| crystal | symmetry | system | theory | remark | result | experimental value |
|---|---|---|---|---|---|---|
| zinc telluride | P6$_4$22 | Ti$_\text{Zn}$ defect, 1-in-12 replacement | GW (G₀W₀@r²SCAN) | doubtful: the run may have ended in a false, metastable or unconverged electronic or spin state | calculated widest gap near the Fermi level 1.051 eV; calculated gap between filled and empty levels 0.110 eV | undoped ZnTe (F-43m): band gap = 2.26 eV (298 K) |
| Rb$_3$NaW$_2$O$_8$ | P$\bar{3}$m1 | Mo$_\text{W}$ defect, 1-in-6 replacement | r²SCAN+rVV10 | - | calculated widest gap near the Fermi level 5.144 eV; calculated gap between filled and empty levels 5.144 eV | - |
| CdRhF$_6$ | R$\bar{3}$ | - | B3PW91 | doubtful | calculated widest gap near the Fermi level 2.304 eV | - |
| ScAgTe$_2$ | P2/m | Ag$_\text{Te}^{0}$ defect (site 2 of 2), 32-atom supercell | MGGAC | - | calculated widest gap near the Fermi level 1.097 eV; calculated gap between filled and empty levels 0.000 eV | - |
| SnGeS$_2$Se$_2$ | P2$_1$/m | In$_\text{Sn}$ defect, 1-in-4 replacement | HLE17 | doubtful: the moment doesn't fit the electron count, so bands are partly filled on this k-mesh | calculated widest gap near the Fermi level 0.363 eV; calculated gap between filled and empty levels 0.000 eV | - |
| CaAg$_2$O$_4$ | I4$_1$/a | Cu$_\text{Ag}$ defect, 1-in-8 replacement | HSE | - | calculated widest gap near the Fermi level 2.389 eV; calculated gap between filled and empty levels 2.389 eV | - |
| In$_2$GaBP$_4$ | Pm | - | r²SCAN+rVV10 | - | calculated widest gap near the Fermi level 0.475 eV; calculated gap between filled and empty levels 0.475 eV | - |
| Cu3GaAl2Se6 | C2 | S substituting for Se (site 4 of 6), 1 in 12 | HSE | - | calculated widest gap near the Fermi level 1.990 eV; calculated gap between filled and empty levels 1.990 eV | - |
| AgNCO | P21/m | Ge substituting for N, 1 in 8 | r²SCANh | - | calculated widest gap near the Fermi level 1.579 eV; calculated gap between filled and empty levels 1.303 eV; net spin moment of the cell 1 μB; largest spin moment on one atom 0.086 μB | - |
| distrontium stannate | P4$_2$/ncm | Se$_\text{O}$ defect (site 1 of 3), 1-in-16 replacement | evGW0@r²SCAN | - | calculated widest gap near the Fermi level 3.657 eV; calculated gap between filled and empty levels 3.657 eV | undoped Sr2SnO4 (Cmce): optical gap = 4.6 eV (roughly, at an unstated temperature, by optical absorption) |
| HfV$_2$MoO$_{10}$ | Pmn2$_1$ | Nb$_\text{V}$ defect (site 2 of 2), 1-in-4 replacement | r²SCAN | - | calculated widest gap near the Fermi level 2.467 eV; calculated gap between filled and empty levels 2.467 eV | - |
| SiBiSe$_3$ | R$\bar{3}$ | - | HISS | - | calculated widest gap near the Fermi level 1.545 eV; calculated gap between filled and empty levels 1.545 eV | - |